Computed values

r²SCAN run on HfRh2P2 (P-3m1) finished: volume = 15.5 Å³/atom
GGA-PBEsol run on Mn₆CoNi (P6̄m2), SL with (m, n) = (2, 2) finished: energy of formation = -0.03 eV/atom
HSE run on Au₈CuAgIn₂ (Pmma), SL with (m, n) = (2, 2) finished: density of states within about 0.4 eV of the Fermi level = 0.246 states/eV per atom
DD-PBE0 run on RbCN (R3m) finished: onset of strong absorption (10 per μm) = 9.941 eV, reflectance at 589 nm = 3.763 %, refractive index at 589 nm = 1.481, extinction coefficient at 589 nm = 0.000, refractive index at 193 nm = 1.570, extinction coefficient at 193 nm = 0.000
MACE-MPA-0 (machine-learned potential) run on Mn₂Ir₅Rh₅ (Pmma), SL with (m, n) = (2, 2) finished: volume = 14.1 Å³/atom
HSE run on ordered Mg₀.₅Zn₀.₅SnSb₂ (I4̄), SL with (m, n) = (3, 3) finished: density = 5.096 g/cm³, mean distance to the nearest neighbour = 2.752 Å, lattice constant a = 6.438 Å, lattice constant c = 38.40 Å, mean distance from Zn to its 4 nearest neighbours = 2.688 Å, mean distance from Mg to its 4 nearest neighbours = 2.798 Å
HSE run on PdPbSe (Pca2₁) finished: density of states within about 0.4 eV of the Fermi level = 0.213 states/eV per atom
GGA-PBEsol run on AgCuAuI4 (I-4) finished: density of states within about 0.4 eV of the Fermi level = 0.653 states/eV per atom
rev-vdW-DF2 run on ZrVTe₄ (P3̄m1), SL with (m, n) = (1, 1) finished: volume = 27.2 Å³/atom
HSE run on SrLiP (P6̄m2) finished: calculated band gap = 1.44 eV
GFN1-xTB (tight binding) run on wurtzite InAs finished: bulk modulus = 53 GPa; vs experiment: InAs (F-43m): bulk modulus 57.9 GPa (from measured elastic constants)
GGA-PBEsol run on CdHgSeS (R3m), 1 + 1 superlattice finished: density of states within about 0.4 eV of the Fermi level = 0.387 states/eV per atom